First-principles data

| Compound | Space group | System | Functional | Result | measured |
|---|---|---|---|---|---|
| NbTaC | P3m1 | - | PET-OMat-S (machine-learned potential) | modulus of rigidity (Hill average) 100.7 GPa; modulus of elasticity (Hill average) 262.0 GPa; C11 401.1 GPa; C12 111.4 GPa; C13 133.2 GPa; C33 423.2 GPa | - |
| FeCrTe2 | Pmmn | superlattice with 2/2 periodicity | SevenNet-l3i5 (machine-learned potential) | modulus of rigidity (Hill average) 26.04 GPa; modulus of elasticity (Hill average) 68.75 GPa; Poisson's ratio (Voigt–Reuss–Hill average) 0.320; aggregate compressional wave velocity V_P 3.731 km s⁻¹; S-wave velocity of the polycrystalline material 1.920 km s⁻¹; Debye temperature from elastic constants 230.8 K | - |
| Hg2Nb3Zr3 | P321 | superlattice with 3/3 periodicity | SevenNet-0 (machine-learned potential) | modulus of rigidity (Hill average) 25.04 GPa; modulus of elasticity (Hill average) 69.88 GPa; Poisson's ratio (Voigt–Reuss–Hill average) 0.396; aggregate compressional wave velocity V_P 3.861 km s⁻¹; S-wave velocity of the polycrystalline material 1.605 km s⁻¹; Debye temperature from elastic constants 198.0 K | - |
| 2H-tungsten diselenide | - | - | GFN1-xTB (tight binding) | modulus of rigidity (Hill average) 40.05 GPa; modulus of elasticity (Hill average) 96.67 GPa; C11 183.2 GPa; C12 24.11 GPa; C13 11.90 GPa; C33 77.22 GPa | WSe2 (2H, P63/mmc): C33 = 52.1 GPa (few layers, 300 K, Raman spectroscopy with linear chain analysis); WSe2 (P63/mmc): Young's modulus = 258.6 GPa (monolayer) |
| CuRbS2 | Cmcm | - | PET-OMAD-S (machine-learned potential) | modulus of rigidity (Hill average) 5.22 GPa; modulus of elasticity (Hill average) 14.28 GPa; highest Γ-point phonon frequency of the simulation cell 388.1 1/cm; Poisson's ratio (Voigt–Reuss–Hill average) 0.368; aggregate compressional wave velocity V_P 2.950 km s⁻¹; S-wave velocity of the polycrystalline material 1.350 km s⁻¹ | - |
| NiAuMgZn | P4/mmm | 1 + 1 superlattice | MACE-MPA-0 (machine-learned potential) | modulus of rigidity (Hill average) 33.41 GPa; modulus of elasticity (Hill average) 88.85 GPa; C11 137.7 GPa; C12 32.96 GPa; C13 85.94 GPa; C33 113.7 GPa | - |
| Zr2SSe3 | P3m1 | - | PBE+D3(BJ) | modulus of rigidity (Hill average) 26.97 GPa; modulus of elasticity (Hill average) 65.31 GPa; C11 119.6 GPa; C12 24.45 GPa; C13 9.72 GPa; C33 48.51 GPa | - |
| Ga2AsP | P-4m2 | 3 + 3 superlattice | GFN1-xTB (tight binding) | modulus of rigidity (Hill average) 32.23 GPa; modulus of elasticity (Hill average) 82.57 GPa; Poisson's ratio (Voigt–Reuss–Hill average) 0.281; Vickers hardness (empirical model) 4.867 GPa; aggregate compressional wave velocity V_P 4.910 km s⁻¹; S-wave velocity of the polycrystalline material 2.711 km s⁻¹ | - |